{"formula": "orthorhombic Zn5Au3La", "sg": "Pnma, no. 62", "xc": "PET-MAD, harmonic, on a structure that the potential relaxed and DFT didn't", "lowest Γ-point optical phonon frequency from a machine-learned potential (negative if imaginary) [cm⁻¹]": 23, "ω_max(Γ) (MLIP, no LO-TO splitting) [cm⁻¹]": 180, "MLIP-predicted frequency of the softest cell-doubling mode (negative for an unstable mode) [cm⁻¹]": 15, "MLIP minimum phonon frequency ω_min (negative if imaginary, otherwise 0) [cm⁻¹]": 0, "highest phonon frequency from a machine-learned interatomic potential [cm⁻¹]": 184, "average phonon frequency from a machine-learning interatomic potential [cm⁻¹]": 107}
{"formula": "hexagonal Ga3FeO6", "sg": "P-6m2, no. 187", "xc": "PBE0", "computed smallest direct gap [eV]": 3.98, "energy relative to the most stable decomposition products [meV per atom]": 102, "experiment": "Ga1.5Fe0.5O3 (alloy, C2/m): smallest direct gap 3.68 eV (film, doped, optical transmission)"}
{"formula": "orthorhombic Zr5O3", "sg": "Cmc21, no. 36", "xc": "r2SCAN meta-GGA", "atomic volume [Å³ per atom]": 15.2}
{"formula": "triclinic Y2Ba3P4", "sg": "P-1, no. 2", "xc": "r2SCAN meta-GGA", "crystal density [g cm⁻³]": 4.04, "energy relative to the most stable decomposition products [meV per atom]": 102, "E_coh per atom [eV/atom]": 4.52, "density of states at the Fermi energy [per eV per atom]": 0.01}
{"formula": "monoclinic Ru3As2", "sg": "Pm, no. 6", "xc": "r2SCAN+rVV10", "magnetization M [μB per atom]": 0.00}
{"formula": "triclinic MnLaBaF7", "sg": "P-1, no. 2", "xc": "r2SCAN+U", "atomic volume [Å³ per atom]": 15.8}
{"formula": "GdInO2", "sg": "R-3m", "xc": "r2SCAN meta-GGA", "computed band gap [eV]": 1.19}
{"formula": "orthorhombic Ni9Ge", "sg": "Amm2, no. 38", "xc": "r2SCAN meta-GGA", "atomic volume [Å³ per atom]": 10.8}
{"formula": "trigonal Fe3Mn3Ti3ZrSi2", "sg": "P3m1, no. 156", "xc": "r2SCAN meta-GGA", "magnetization M [μB per atom]": 0.43}
{"formula": "rhombohedral Bi2Ag3Rb2Cs", "sg": "R-3m, no. 166", "xc": "HSE06 hybrid DFT", "computed band gap [eV]": 1.55}
{"formula": "Nd2PtGe2", "sg": "I41/amd", "xc": "r2SCAN meta-GGA", "formation energy per atom [eV/atom]": -1.04}
{"formula": "Fe5Pd", "sg": "P4/mmm", "xc": "r2SCAN meta-GGA", "maximum on-site magnetic moment [μB]": 3.35, "spontaneous magnetization [T]": 2.22, "spin polarization ratio at the Fermi energy (absolute value) [%]": 58, "energy by which FM order is favored over the best competing order [meV per magnetic atom]": 18}
{"formula": "triclinic MoAu2Pd2Te5", "sg": "P-1, no. 2", "case": "no spin", "xc": "r2SCAN+rVV10", "crystal density [g cm⁻³]": 9.40, "E_coh per atom [eV/atom]": 3.72, "density of states at the Fermi energy [per eV per atom]": 0.284}
{"formula": "rhombohedral Ga4Ru6Mn2Mo3Sc", "sg": "R-3m, no. 166", "case": "(0001) surface", "xc": "r2SCAN meta-GGA", "surface energy per unit area [J/m²]": 2.31}
{"formula": "spinel Zn2SiO4", "xc": "HSE06 hybrid DFT", "Young's modulus calculated with HSE06 [GPa]": 221, "shear modulus calculated with the HSE06 hybrid functional [GPa]": 84, "bulk modulus B [GPa]": 207}
{"formula": "cubic TiSi", "sg": "P213, no. 198", "xc": "r2SCAN meta-GGA", "crystal density [g cm⁻³]": 4.14, "energy relative to the most stable decomposition products [meV per atom]": 323, "E_coh per atom [eV/atom]": 5.15, "density of states at the Fermi energy [per eV per atom]": 0.90, "experiment": "TiSi (Pnma): density 4.21 g/cm³ (X-ray)"}
{"formula": "trigonal Cu3Ni5K", "sg": "P3, no. 143", "xc": "r2SCAN meta-GGA", "atomic volume [Å³ per atom]": 16.7}
{"formula": "Fe8GaGe", "sg": "P4/m", "xc": "r2SCAN meta-GGA", "formation energy per atom [eV/atom]": -0.02}
{"formula": "cubic ZrNF", "sg": "F-43m, no. 216", "xc": "r2SCAN meta-GGA", "magnetization M [μB per atom]": 0.00}
{"formula": "monoclinic VTiO4", "sg": "P21, no. 4", "xc": "r2SCAN+U", "atomic volume [Å³ per atom]": 10.2}
{"formula": "orthorhombic Si3PF", "sg": "Cmc21, no. 36", "xc": "r2SCAN+rVV10", "magnetization M [μB per atom]": 0.00}
{"formula": "orthorhombic WVSi2", "sg": "Pmn21, no. 31", "xc": "r2SCAN meta-GGA", "formation energy per atom [eV/atom]": -0.37}
{"formula": "monoclinic Os4Cd3CuO13F", "sg": "Cm, no. 8", "xc": "r2SCAN+U", "maximum on-site magnetic moment [μB]": 1.10, "spontaneous magnetization [T]": 0.01, "spin polarization ratio at the Fermi energy (absolute value) [%]": 47}
{"formula": "orthorhombic CoSmSi2", "sg": "Cmcm, no. 63", "case": "(131) surface, no spin", "xc": "r2SCAN meta-GGA", "work function [eV]": 3.91}